Within SevenNet-l3i5 (machine-learned potential), molybdenum mononitride (space group P63/mmc) ((0001) plane strained biaxially by +1.6%) is found to have an energy difference ΔE with respect to the unstrained lattice of 8.821 meV per atom and a half-trace of the in-plane stress tensor (compression negative) of 8.319 GPa.
Within SevenNet-l3i5+D3(BJ) (machine-learned potential), strontium gallium tantalate (space group I4/m) is found to have a formation enthalpy of -2.86 eV per atom.
Within HSE03, MgCd2SSe2 (space group Imm2) (-3.6% biaxial strain parallel to (001), zero out-of-plane strain) is found to have a calculated smallest direct gap of 2.133 eV.
cubic perovskite magnesium titanate was studied in PBE+U (remark: doubtful), where its hole effective mass mh* harmonically averaged over directions equals 1.424 mₑ.
Ga2Al2N2AsP (space group P2) (+1.5% biaxial strain in the (001) plane, other dimensions held) was studied in MACE-MPA-0 (machine-learned potential) (remark: doubtful: it relaxed to a cell whose proportions differ from the given one's by over 8%), where its energy difference ΔE with respect to the unstrained lattice equals 4.482 meV per atom and its half-trace of the in-plane stress tensor (compression negative) equals 2.947 GPa.
Within rev-vdW-DF2, WReS4 (space group P-6m2) is found to have a formation enthalpy of -0.67 eV per atom.
Within PET-OMAD-S (machine-learned potential), WMoN2 (space group Pmm2) (+1% biaxial strain in the (001) plane) is found to have an energy difference ΔE with respect to the unstrained lattice of 3.604 meV per atom and a half-trace of the in-plane stress tensor (compression negative) of 5.936 GPa.
Within PBEsol, a freestanding sheet of Sn2ZrTe4Se2 is found to have a work function Φ of 5.21 eV.
ordered Mg0.2Zn0.8O (space group R3m) was studied in PBEsol, where its hole effective mass mh* harmonically averaged over directions equals 0.551 mₑ, its Hill shear modulus equals 40.94 GPa, its Young's modulus (Voigt–Reuss–Hill average) equals 111.9 GPa, its stiffness matrix element C11 equals 214.7 GPa and its stiffness matrix element C12 equals 111.7 GPa.
Within WC, a freestanding sheet of GeBi2Te4 (remark: doubtful) is found to have an ionization potential (IP) of 4.64 eV.
lead tellurite (space group P21/m) was studied in r²SCAN+rVV10, where its volume equals 17.0 A^3/atom. Measurements on PbTeO3 (C2/c) find a volume of 17.46 Å³/atom (295 K, diffraction).
Hf3ZrNb2N6 (space group P3m1) (+2.4% biaxial strain parallel to (0001), zero out-of-plane strain) was studied in PBE, where its calculated energy band gap equals 0.00 eV.